Computed values

- NaCl-type hafnium(IV) carbide: GGA-PBEsol bulk elastic modulus 254 GPa [lab value: bulk modulus = 241 GPa (298 K)]
- rhombohedral Al2PAs [No. 160]: LDA bulk elastic modulus 82 GPa
- Ba4Se3S [Pm-3m]: GGA-PBE bulk elastic modulus 37 GPa
- Ta2O5 [I4/mmm]: GGA-PBEsol bulk elastic modulus 158 GPa
- rock-salt InN [Fm-3m]: GFN1-xTB (tight binding) bulk elastic modulus 122 GPa [lab value: bulk modulus = 170 GPa]
- orthorhombic Ni2NbZrSi4 [No. 47]: PET-OMat-S (machine-learned potential) bulk elastic modulus 144 GPa
- cubic caesium magnesium fluoride (CsMgF3) [No. 221]: PET-MAD-S 1.6 (machine-learned potential) bulk elastic modulus 74 GPa
- wurtzite gallium monophosphide [No. 186]: GFN1-xTB (tight binding) bulk elastic modulus 69 GPa [lab value: GaP (zincblende, F-43m): bulk modulus = 87.4 GPa (EXAFS)]
- monoclinic Ir3PdGe4 [No. 6]: PET-OMat-S (machine-learned potential) bulk elastic modulus 160 GPa
- trigonal Mo4TiZrN6 [No. 164]: PET-OMAD-S (machine-learned potential) bulk elastic modulus 310 GPa
- hexagonal VSc6Te2 [No. 189]: MACE-MPA-0 (machine-learned potential) bulk elastic modulus 61 GPa
- hexagonal CdLaGe [No. 187]: PET-OMat-S (machine-learned potential) bulk elastic modulus 57 GPa
- vacancy-ordered double perovskite Rb2SeBr6: GGA-PBE bulk elastic modulus 9 GPa
- trigonal NiCoRuGe6 [No. 156]: SevenNet-0 (machine-learned potential) bulk elastic modulus 112 GPa
- tetragonal Al4BaSi3 [No. 123]: PET-MAD-S 1.6 (machine-learned potential) bulk elastic modulus 50 GPa
- cubic InAgLi2 [No. 216]: r²SCAN bulk elastic modulus 49 GPa
- orthorhombic InScYN3 [No. 44]: PET-OMat-S (machine-learned potential) bulk elastic modulus 161 GPa
- monoclinic VSnSe4 [No. 7]: MACE-MPA-0 (machine-learned potential) bulk elastic modulus 30 GPa
- Co4Cu3Al7 [P3m1]: MACE-MPA-0 (machine-learned potential) bulk elastic modulus 128 GPa
- rhombohedral Al3Ga2P4As [No. 160]: GFN1-xTB (tight binding) bulk elastic modulus 68 GPa
- 2H-WSe2 [P63/mmc]: rVV10 bulk elastic modulus 52 GPa [lab value: bulk modulus = 72 GPa]
- cubic tungsten(VI) sulfide (WS3) [No. 221]: r²SCAN bulk elastic modulus 103 GPa
- trigonal Zn2BeSSe2 [No. 156]: PET-OMat-S (machine-learned potential) bulk elastic modulus 64 GPa
- SrCaAsBr [P4/mmm]: PET-MAD-S 1.6 (machine-learned potential) bulk elastic modulus 40 GPa
- MgCoTi2O6 [R3]: rigid-ion Morse (force field) bulk elastic modulus 161 GPa
- trigonal Ge3SSeTe [No. 156]: PET-MAD-S 1.6 (machine-learned potential) (remark: doubtful: it relaxed to a cell whose proportions differ from the given one's by over 8%) bulk elastic modulus 32 GPa
- AlB2-type hafnium diboride: GGA-PBEsol bulk elastic modulus 266 GPa [lab value: bulk modulus = 282 GPa (powder, radial X-ray diffraction under pressure)]
- hexagonal PbTaS2 [No. 194]: LDA bulk elastic modulus 88 GPa
- cubic CdLi3 [No. 225]: PET-OMat-S (machine-learned potential) bulk elastic modulus 22 GPa
- orthorhombic Al2B3N4P [No. 44]: GGA-PBE bulk elastic modulus 227 GPa
- Mn2NCl [P3m1]: PET-OMat-S (machine-learned potential) bulk elastic modulus 117 GPa
- orthorhombic InGa2N3 [No. 71]: GGA-PBE bulk elastic modulus 184 GPa